First-principles data

Within HISS, Nb2AlLuO8 in Cm (remark: doubtful: it includes the strain energy of another functional's geometry) is found to have an E_mix (ref. AlNbO4 and LuNbO4, both C2/m) of 79.19 meV per atom.

Within r2SCAN, ZnCd5S3Se3 in R3 is found to have an atomic volume of 26.0 Å³ per atom.

Au2CS3 in P2_1/m was studied in r2SCAN+D3(BJ), where its lowest optical phonon frequency at Γ (imaginary shown as negative) equals 20.77 1/cm.

Within PBEsol, AlAuS2 in C2/c (remark: without LO-TO splitting) is found to have a highest optical phonon frequency at Γ of 452 1/cm.

Experimentally, LaTaO4 (Cmc21) has a = 3.948, b = 14.688, c = 5.679 Å (diffraction, on the paper's own axes). orthorhombic lanthanum tantalate was studied in r2SCAN, where its cell parameter a equals 3.952 Å, its lattice parameter b equals 14.71 Å, its lattice parameter c equals 5.649 Å, its ρ_calc equals 7.763 g cm⁻³, its mean nearest-neighbour distance equals 2.021 Å and its shortest La nearest-neighbour distance equals 2.387 Å.

Within PET-OMAD-S (machine-learned potential), NbHf2CN2 in I4/mmm is found to have a lowest optical phonon frequency at Γ (imaginary shown as negative) of 125.4 1/cm.

HfNbCu in P4/nmm was studied in LDA (remark: doubtful: it includes the strain energy of another functional's geometry), where its formation enthalpy equals -0.09 eV per atom.

Within PBEsol, Ga2Ta4CN in P-3m1 (at the lattice parameters of Ta4Al2CN) is found to have a resistivity ρ at 300 K of 23.9 micro-ohm cm.

VLiBeO4 in I-4 was studied in r2SCAN-L, where its calculated bandgap equals 3.61 eV.

Within PBEsol, ordered PbS0.5Se0.25Te0.25 in I-4m2 (at 1.5 GPa) is found to have an atomic volume of 27.7 Å³ per atom.

Within r2SCAN, Ga2AuLa3 in P4/mmm (remark: doubtful: two programs disagree under PBEsol) is found to have a lattice parameter c of 11.78 Å.

Within HSE06, AlCuRu2 in Pmmm is found to have a lowest optical phonon frequency at Γ (imaginary shown as negative) of 153.5 1/cm.

AlPt2Mg in P4/mmm was studied in BEEF-vdW (remark: without LO-TO splitting), where its highest optical phonon frequency at Γ equals 318 1/cm.

Ga2AgPTe2 in I-4m2 was studied in PBEsol, where its elastic modulus C44 equals 24.86 GPa, its Poisson's ratio (Hill) equals 0.336, its longitudinal acoustic velocity (polycrystalline average) equals 3.917 km s⁻¹, its speed of sound (shear waves, polycrystal) equals 1.947 km s⁻¹ and its elastic-constant Debye temperature T_D equals 218.8 K.

Within mTASK, K2TeBr4I2 in I4/m (+3% biaxial strain in the (001) plane, other dimensions held) is found to have a calculated bandgap of 2.66 eV.

InTi2N MAX phase was studied in PBEsol, where its density of states N(E) averaged over approximately E_F ± 0.2 eV equals 0.564 states/eV per atom.

Nb6PdPt in Pm-3 was studied in LDA, where its atomic volume equals 16.5 Å³ per atom.

Within r2SCAN+rVV10, Na2TiCrSe4 in P2/m is found to have an atomic volume of 20.8 Å³ per atom.

Within HSE06+BSE, Ba2CN2F2 in P-3m1 (at the lattice parameters of Sr2CN2F2) is found to have an E_B of the lowest-lying direct exciton of 1.262 eV, a lowest bright exciton energy of 4.877 eV and a n(589 nm) with excitonic effects of 1.787.

Within HSE06+BSE, CsHgInF6 in P312 is found to have an E_B of the lowest-lying direct exciton of 2.408 eV, a lowest bright exciton energy of 3.557 eV and a n(589 nm) with excitonic effects of 1.554.

Within HSE06, In4AlGaN6 in Pm (+2% uniaxial strain along [100]) is found to have a lowest optical phonon frequency at Γ (imaginary shown as negative) of 81.26 1/cm.

Within PBEsol, CsCl-type HgLi in Pm-3m is found to have a bulk modulus of 39 GPa.

Within PBEsol, RuGe2 in Pnnm is found to have a bulk modulus of 106 GPa.

Nb2Ta4C3 in P31m was studied in SevenNet-l3i5 (machine-learned potential) (remark: without LO-TO splitting), where its highest optical phonon frequency at Γ equals 666 1/cm.